Computed values

Within Boltzmann equation in PET-MAD, on a structure that the potential relaxed and DFT didn't, Sc2Si2O7 [C2/m] (temperature: 300) is found to have a mean lattice thermal conductivity at 300 K by the Boltzmann equation in a learned potential of 10.22 W/(m K), a lattice thermal conductivity in its best direction at 300 K by the Boltzmann equation in a learned potential of 11.03 W/(m K), a lattice thermal conductivity in its worst direction at 300 K by the Boltzmann equation in a learned potential of 9.43 W/(m K), a ratio of the best direction's lattice thermal conductivity to the worst's at 300 K by the Boltzmann equation in a learned potential of 1.17, a mean lattice thermal conductivity with one isotope of each element at 300 K by the Boltzmann equation in a learned potential of 10.24 W/(m K) and a mean width of the phonons, as a share of their frequency, at 300 K by the Boltzmann equation in a learned potential of 1.81 %. Measurements on it find a thermal conductivity of 9.3 W/(m K) (polycrystal, 295 K, steady-state thermoreflectance). Within B3LYP, paraelectric LiNbO3 is found to have an electronic permittivity of 5.26, a lowest optical vibration at Γ of -222 cm⁻¹ and a highest vibration at Γ, with the longitudinal shift of 881 cm⁻¹. As measured, LiNbO3 (R3c) has an electronic permittivity of 4.5 (single crystal, at 1060 nm, square of refractive index at 1.06 um). La3AlTe6 [Cmc21] was studied in r2SCAN+rVV10, where its theoretical band gap equals 1.48 eV. The (311) surface of Ni2InO4 [Fd-3m] was studied in r2SCAN, where its surface energy equals 1.17 J/m2. SrAl4O7 [C2/c] was studied in r2SCAN+rVV10, where its density equals 3.28 g/cm³, its energy above competing phases equals 30 meV/atom and its cohesive energy equals 6.42 eV/atom. When SrAl4O7 (β, orthorhombic, Cmme) is measured, the density is 4.84 g/cm³ (single crystal, X-ray density, phase prepared at high pressure). Within optB86b-vdW, the lead selenide Pb2Se3 [C2/m, #12] is found to have a theoretical band gap of 0.00 eV. Within G0W0@r2SCAN, ZrNiIr [Imma] (start: r²SCAN) is found to have a lifetime of electrons at 2 eV by G0W0 of 4.5 fs, an inelastic mean free path of electrons at 2 eV by G0W0 of 1.8 nm, a lifetime of holes at 2 eV by G0W0 of 3.2 fs, an inelastic mean free path of holes at 2 eV by G0W0 of 0.9 nm and an inelastic mean free path of electrons at 5 eV by G0W0 of 0.7 nm. the hafnium telluride HfTe4 [P21/m, #11] was studied in HSE06, where its theoretical least direct gap equals 0.76 eV, its theoretical band gap with spin-orbit coupling equals 0.49 eV, its density equals 6.17 g/cm³ and its energy above competing phases equals 15 meV/atom. The (001) facet of Ta2Ru intermetallic [I4/mmm, #139] was studied in r2SCAN, where its surface energy equals 2.63 J/m2. Within Ziman's formula (on r2SCAN's electron-phonon coupling, with PBEsol's spin-orbit correction), the tungsten cobalt boride W2CoB2 [Immm, #71] is found to have a rise of the phonon-limited resistivity with temperature at 300 K in r2SCAN, with any correction for spin-orbit coupling of 0.426 % per K. Within r2SCANh, huntite-type YGa3(BO3)4 [R32] (remark: without LO-TO splitting) is found to have a top optical phonon of 1342 cm-1. Measurements on it find a highest zone-centre phonon of 1330 cm⁻¹ (powder, IR absorption in KBr). the bismuth iridium oxide BiIrO4 [C2/c, #15] (double counting: following, bands: r2scan, kelvin: 600) was studied in r2SCAN+DMFT at 600 K, paramagnetic, with an assumed rate for phonons (remark: with mostly assumed scattering), where its resistivity at 600 K by DMFT equals 169 μΩ cm. Within Boltzmann equation in r2SCAN, α-Si3N4 [P31c, #159] is found to have a share of the lattice thermal conductivity that is tunnelling between modes at 300 K by the Boltzmann equation in r2SCAN of 0.37 %, a ratio of the best direction's lattice thermal conductivity to the worst's at 300 K by the Boltzmann equation in r2SCAN of 1.31, a lattice thermal conductivity in its worst direction at 300 K by the Boltzmann equation in r2SCAN of 139.73 W/(m K), a mean width of the phonons, as a share of their frequency, at 300 K by the Boltzmann equation in r2SCAN of 0.17 % and a mean lattice thermal conductivity in r2SCAN at 300 K of 154.2 W/(m K). In experiments on it, the thermal conductivity is 59 W/(m K) (300 K). Within r2SCAN+U, the calcium manganese fluoride CaMnF6 [R-3, #148] is found to have an energy of formation of -3.21 eV/atom. Within r2SCAN, TcFe5 intermetallic [P4/mmm, #123] is found to have a largest atomic moment of 2.78 μB, a magnetisation of 2.02 T, a size of the spin polarisation at Fermi level of 11 % and a lead of parallel spins over the best other order of 17 meV per magnetic atom. Within Boltzmann equation in r2SCAN+rVV10, the yttrium tungsten nitride YWN2 [Pnma, #62] (remark: without scattering by electrons; metallic, and in good metals electrons carry most of the heat; the lattice part leaves out scattering by electrons, so may be too high) is found to have a ratio of the best direction's lattice thermal conductivity to the worst's at 300 K by the Boltzmann equation in r2SCAN of 2.01, a lattice thermal conductivity in its worst direction at 300 K by the Boltzmann equation in r2SCAN of 18.70 W/(m K), a mean lattice thermal conductivity at 300 K by the Boltzmann equation in r2SCAN of 25.27 W/(m K) and a mean lattice thermal conductivity in r2SCAN with dispersion forces at 300 K in grains of 20 nm of 7.34 W/(m K). the magnesium aluminum sulfide MgAl2S4 [R-3m, #166] was studied in G0W0@r2SCAN, before the exciton, where its theoretical band gap by G0W0, before the exciton equals 3.91 eV. Within r2SCAN, the cadmium ruthenium oxide Cd3Ru2O9 [P-1, #2] is found to have a volume of 13.4 Å³/atom. the iron phosphide FeP4 [C2221, #20] was studied in r2SCAN, where its lattice thermal conductivity in its best direction at 300 K by the Boltzmann equation in r2SCAN equals 40.28 W/(m K). the lead tin sulfide PbSnS2 [P21/m, #11] (temperature: 300) was studied in r2SCAN+rVV10, where its lattice thermal conductivity along c at 300 K by the Boltzmann equation in r2SCAN equals 1.70 W/(m K). In experiments on PbSnS2 (alloy, Pnma), the thermal conductivity is 0.4 W/(m K) (95% dense, 295 K, laser flash). Within r2SCAN+U, NaCo2(SeO4)2(OH)·H2O [Cm, #8] is found to have a largest atomic moment of 2.59 μB, a magnetisation of 0.00 T and a lead of parallel spins over the best other order of -3 meV per magnetic atom. Within r2SCAN+rVV10, the (001) facet of barium cobalt oxide Ba2CoO3 [Immm, #71] is found to have a surface energy of 0.59 J/m2. Within Meep, on r2SCAN+U with the gap of HSE06, monoclinic MgWO4 is found to have a wire-grid extinction ratio at 248 nm of 4.0 dB and a wire-grid transmittance at 248 nm of 88 %. the (110) Ag4Te5S surface [Pmmn, #59] was studied in r2SCAN (remark: perhaps lowered by a distortion), where its surface energy equals 0.25 J/m2. La3VO6 [Cmc21] was studied in Boltzmann equation in r2SCAN+U, where its share of the lattice thermal conductivity that is tunnelling between modes at 300 K by the Boltzmann equation in r2SCAN+U equals 15.45 % and its mean width of the phonons, as a share of their frequency, at 300 K by the Boltzmann equation in r2SCAN+U equals 2.91 %. Within ensemble Monte Carlo (on r2SCAN's valleys corrected by HSE06), InSiS3 [P-31m, #162] is found to have a mean velocity of electrons over their first 50 nm at 100 kV/cm of 1.607 10⁷ cm/s and a drift velocity of electrons at 100 kV/cm of 1.10 10⁷ cm/s. MgHgTe2 [I-42d] (wavelength: 355, thickness: 2000, diameter: 80, bias: 5, gap: HSE06, bands: hse06) was studied in AMSET (on HSE06's bands), where its mobility of electrons in the photodiode equals 240.2 cm²/(V s) and its mobility of holes in the photodiode equals 22.4 cm²/(V s). Fe3Ni13 [P-6m2] was studied in r2SCAN, where its density equals 8.97 g/cm³, its energy above competing phases equals 20 meV/atom, its cohesive energy equals 4.73 eV/atom and its states at Fermi level equals 0.74 per eV per atom. Within r2SCAN, the strontium zirconium oxide SrZr5O11 [Cmcm, #63] is found to have a bulk modulus of 158 GPa. the holmium aluminum silicide Ho2Al3Si2 [C2/m, #12] was studied in Meep, on r2SCAN, where its contrast of the mask's dense lines equals 91.8 % and its mask's difference in best focus between two pitches equals 13.7 nm. Within Boltzmann equation in PBEsol, Al2SbAs [I-42d] (temperature: 300) is found to have a mean lattice thermal conductivity at 300 K by the Boltzmann equation in PBEsol of 29.92 W/(m K), a lattice thermal conductivity in its worst direction at 300 K by the Boltzmann equation in PBEsol of 28.16 W/(m K), a ratio of the best direction's lattice thermal conductivity to the worst's at 300 K by the Boltzmann equation in PBEsol of 1.09, a mean width of the phonons, as a share of their frequency, at 300 K by the Boltzmann equation in PBEsol of 0.32 % and a share of the lattice thermal conductivity that is tunnelling between modes at 300 K by the Boltzmann equation in PBEsol of 0.59 %. The (221) facet of neodymium palladium selenide NdPd3Se4 [Pm-3n, #223] was studied in r2SCAN (remark: perhaps lowered by a distortion), where its surface energy equals 0.72 J/m2.